First-principles data

Within DFT-HSE06, CdSn₃TeSSe₂ (Amm2, No. 38) is found to have a D(E) averaged from about 0.2 eV below to about 0.2 eV above EF of 0.059 states/eV per atom.
Within r2SCAN+D3(BJ)-ATM, YTiHfIr2 (I-4m2) (on the lattice of YTiNbIr2) is found to have a D(E) averaged from about 0.2 eV below to about 0.2 eV above EF of 0.777 states/eV per atom.
Within DFT-HSE06, HfZrInAl (P4mm) (on the lattice of HfTiInAl) is found to have a D(E) averaged from about 0.2 eV below to about 0.2 eV above EF of 0.501 states/eV per atom and an average Fermi velocity of 5.307 10⁵ m/s.
ZrTiPtSe₆ (P3m1, No. 156) was studied in rVV10, where its D(E) averaged from about 0.2 eV below to about 0.2 eV above EF equals 0.267 states/eV per atom, its shear modulus (VRH average) equals 24.04 GPa, its Young's modulus (Voigt–Reuss–Hill average) equals 60.27 GPa, its elastic constant C11 equals 115.9 GPa, its elastic constant C12 equals 32.32 GPa and its elastic constant C13 equals 18.71 GPa.
Within HSE12s, Zr₂Se (P3̄m1, No. 164) (in the unit cell of Zr₂S) is found to have a D(E) averaged from about 0.2 eV below to about 0.2 eV above EF of 0.255 states/eV per atom and an average Fermi velocity of 4.257 10⁵ m/s.
Within BEEF-vdW, L10 CoPt (P4/mmm) (-2.4% uniaxial strain along [110]) is found to have a D(E) averaged from about 0.2 eV below to about 0.2 eV above EF of 1.094 states/eV per atom, an average Fermi velocity of 3.842 10⁵ m/s, a spin polarization near the Fermi level of -65.73 %, a highest spin moment of any atom of 1.930 Bohr magnetons, an E_strain of 4.225 meV per atom and a uniaxial tensile stress (negative in compression) of -4.181 GPa. As measured, CoPt (P4/mmm) has an ordered moment of 1.7 μB (for Co, on a powder).
Within r2SCAN+rVV10, MnCo₂Pb₃ (Cmmm, No. 65) (in the unit cell of MnCo₂Sn₃) is found to have a D(E) averaged from about 0.2 eV below to about 0.2 eV above EF of 0.581 states/eV per atom, a spin polarization near the Fermi level of -23.74 % and a highest spin moment of any atom of 3.536 Bohr magnetons.
Within HISS, Ti₃MoRu₄ (P4/mmm, No. 123) is found to have a D(E) averaged from about 0.2 eV below to about 0.2 eV above EF of 0.302 states/eV per atom.
Within DFT-HSE06, CaAg₅ (F4̄3m, No. 216) is found to have a D(E) averaged from about 0.2 eV below to about 0.2 eV above EF of 0.357 states/eV per atom.
PtCu₃ (Pm3̄m, No. 221) (P = 3 GPa) was studied in DFT-PBEsol, where its D(E) averaged from about 0.2 eV below to about 0.2 eV above EF equals 0.485 states/eV per atom.
TaRhNi4 (F-43m) (+1.5% biaxial strain in the (001) plane, other dimensions held) was studied in SCAN+rVV10, where its D(E) averaged from about 0.2 eV below to about 0.2 eV above EF equals 1.063 states/eV per atom.
LaScSe₂ (R3̄m, No. 166) was studied in PBEsol+SOC, where its D(E) averaged from about 0.2 eV below to about 0.2 eV above EF equals 0.568 states/eV per atom and its average Fermi velocity equals 5.602 10⁵ m/s.